DFT results

Task: estimate the PBEsol result for hexagonal WSi2 [P6222] (+0.8% uniaxial strain along [11-20]).
Answer: mean atomic volume 13.4 Å³ per atom
Experimentally, unstrained WSi2 (I4/mmm) has a volume of 13.48 Å³/atom (diffraction).